Computed values

crystal; space group; case; functional; remark; maximum zone-center phonon frequency (no LO-TO splitting) [1/cm]; experimental value
CPb3; P3m1; -; r2SCAN; without LO-TO splitting; 490; -
Ga₅P₂As₂Sb; R3m; at a pressure of 1.5 GPa; r2SCAN; without LO-TO splitting; 379; -
KInSe2; P-3m1; -; r2SCAN+D3(BJ); without LO-TO splitting; 201; -
CaPd2Sn; P4/mmm; -; PBEsol; without LO-TO splitting; 223; -
α-gallium nitride; -; under biaxial strain of +2% in the (11-20) plane; PBEsol; without LO-TO splitting; 647; unstrained GaN (P63mc): highest zone-centre phonon = 692 cm⁻¹ (300 K, inelastic x-ray scattering)
PdIrBaO₆; P312; biaxially strained by -2.4% in the (0001) plane, cell otherwise fixed; PBEsol; without LO-TO splitting; 693; -
AgPN₂; I-42d; at a pressure of 12 GPa; PBEsol; without LO-TO splitting; 1116; -
SnMg₂Se₄; I-42m; -; PBEsol; without LO-TO splitting; 276; -
SnIn₂Cu₂; P-3m1; -; PET-MAD-S 1.6 (machine-learned potential); without LO-TO splitting; 144; -
CdPd; Pm-3m; -; AM05; without LO-TO splitting; 176; -
Sc₆Mg₂O; Fm-3m; -; HSEsol; without LO-TO splitting; 374; -
LaZr3; Pmm2; -; PBEsol; without LO-TO splitting; 154; -
GaMgTlI₂Br₄; C2; at the lattice parameters of TlMgInI₂Br₄; r2SCAN; without LO-TO splitting; 228; -
IrCoRu₂Mo₂Si₆; Fmm2; applied [010]–[001] shear of +2.4%; r2SCAN; without LO-TO splitting; 382; -
sodium hydrosulfide; P2₁/m; at the lattice parameters of NaHSe; r2SCAN; without LO-TO splitting; 2640; -
GaAu; Pnma; -; PBEsol; without LO-TO splitting; 203; -